C4H10N2O4 (#19) / HSE06+D3 / unit-cell edge length a: 5.600 Å / b-axis lattice constant: 9.542 Å / length of lattice vector c: 11.65 Å / crystal density: 1.602 g/cm³ / mean nearest-neighbour distance: 1.092 Å / min. H–1NN distance: 0.975 Å [lab value: a = 5.593, b = 9.827, c = 11.808 Å (diffraction, on the paper's own axes)]